Computed values

hybrid DFT (HSE06) gives RuFeO3 [Amm2] (remark: not the ground state; doubtful) a maximum site-projected spin moment of 4.083 μB.

vdW-DF-C09 gives ordered Mg0.5Zn0.5Te [Pmc2_1, #26] (-1.2% biaxial strain parallel to (100)) a strain energy per atom of 1.906 meV atom⁻¹ and an avg. in-plane stress (+ = tension) of -0.792 GPa.

r2SCAN+SOC predicts that Ti6SiSn2 [P-62m, #189] has a DOS within ~0.2 eV of EF of 0.507 states/eV per atom.

hybrid DFT (HSE06) gives HfScZn2 [Fm-3m, #225] (remark: without LO-TO splitting) a highest-frequency Γ mode without LO–TO splitting of 226 cm^-1.

HISS predicts that Pb2CdSSe2 [Imm2, #44] has a theoretical band gap of 1.07 eV.

DFT (PBEsol) gives Rb4AuICl2 [P2/m, #10] (remark: doubtful) a reciprocal of the direction-averaged inverse hole effective mass of 1.796 m_0.

PET-OMat-S (machine-learned potential) predicts that Hg2Mg4SeTe5 [P3m1, #156] (ε = +1.6% along [11-20], all other strain components zero) (remark: without LO-TO splitting) has a highest-frequency Γ mode without LO–TO splitting of 280 cm^-1.

DFT (PBEsol) predicts that TaVSi4 [Cm, #8] (in the TaNbSi4 lattice) has a DOS within ~0.2 eV of EF of 0.613 states/eV per atom, a directionally averaged bare plasma frequency of 3.879 eV and a (ρλ)_avg over directions of 13.53 10⁻¹⁶ Ω m².

HISS predicts that HgPb2ICl3 [Cm, #8] has an average volume per atom of 39.8 Å3/atom.

DFT (r2SCAN) predicts that Co2MnSb [Fm-3m] (on the lattice of Co2MnGa) has a mean nearest-neighbour (NN) spacing of 2.458 angstrom and an average Sb-site bond length (8 nearest neighbors) of 2.458 angstrom.

DD-PBE0+SOC gives BaBiSe3 [C2/m, #12] a theoretical band gap of 1.05 eV. Experiment gives BaBiSe3 (orthorhombic BaBiSe3 type, P212121) a band gap of 0.9 eV (powder, 300 K, diffuse reflectance).

rVV10 gives InTaO4 (indium tantalate) [C2/m, #12] (remark: doubtful: it includes the strain energy of another functional's geometry) a ΔEf of -2.47 eV atom⁻¹.

PET-OMAD-S (machine-learned potential) predicts that Nb5V2 [R-3m] has an average volume per atom of 16.3 Å3/atom.

DFT (PBEsol) predicts that Zn2Sn2P3Sb [C2, #5] has a bulk modulus K of 65 GPa.

DFT (PBEsol) predicts that wurtzite cadmium selenide (at p = 4 GPa) has a C33 of 99.08 GPa, a C44 of 10.28 GPa, an isotropic Poisson ratio (VRH) of 0.422, an aggregate compressional wave velocity VP of 3.783 km/s, a polycrystalline shear wave velocity of 1.389 km/s and a Debye temperature from elastic constants of 157.6 K. Experiment gives CdSe (P63mc) at ambient pressure a C33 of 84.51 GPa (single crystal, 298 K), a Poisson's ratio of 0.38 (polycrystal, 295 K, from pulse-echo speeds of sound), a longitudinal speed of sound of 3.86 km/s (single crystal, 300 K, piezoelectrically active mode), a transverse speed of sound of 1.59 km/s and a Debye temperature of 181 K. Experiment gives CdSe (hexagonal, P63mc) at ambient pressure a C44 of 13.17 GPa (single crystal, constant electric field).

DFT (r2SCAN) predicts that CaLa2ZrO6 [R3, #146] has an average volume per atom of 15.0 Å3/atom.

HSEsol gives Li2VI3F [Immm] a net magnetization of 0.43 Bohr magnetons per atom.

DFT (r2SCAN) predicts that SrAu4In [F-43m, #216] has a DOS within ~0.2 eV of EF of 0.549 states/eV per atom, a directionally averaged bare plasma frequency of 4.926 eV and a (ρλ)_avg over directions of 12.81 10⁻¹⁶ Ω m².

PET-MAD-S 1.6 (machine-learned potential) gives HfPt2Au [I4/mmm] (+0.5% biaxial strain in the (001) plane) a strain energy per atom of 0.669 meV atom⁻¹ and an avg. in-plane stress (+ = tension) of 1.281 GPa.

MACE-MPA-0 (machine-learned potential) gives Os2AlInO8 [P-1, #2] a shear modulus (VRH average) of 77.55 GPa, a polycrystalline Young's modulus (Hill) of 204.4 GPa, a maximum phonon frequency at Γ (simulation cell) of 670.3 cm^-1, a mixing energy relative to OsAlO4 and OsInO4 in the P21/c structure of 27.86 meV atom⁻¹, an isotropic Poisson ratio (VRH) of 0.318 and an aggregate compressional wave velocity VP of 5.994 km/s.

hybrid DFT (HSE06) gives Ba2SrLa3Ca6 [I4mm, #107] (-1.5% biaxial strain parallel to (110)) an average volume per atom of 46.4 Å3/atom.

DFT (r2SCAN) predicts that BaMg2O3 [Immm] has a cell length a of 3.594 angstrom, a unit-cell edge length b of 4.165 angstrom, a unit cell dimension c of 10.56 angstrom, a ρ_calc of 4.915 g/cm^3, a mean nearest-neighbour (NN) spacing of 2.149 angstrom and a minimum distance from Mg to its nearest neighbors of 2.019 angstrom.

DFT (PBEsol) gives TaNb2Sb3 [I4_1md, #109] a theoretical band gap of 0.00 eV.

BEEF-vdW gives Pd2AuIn3 [P-3m1] an average volume per atom of 19.6 Å3/atom.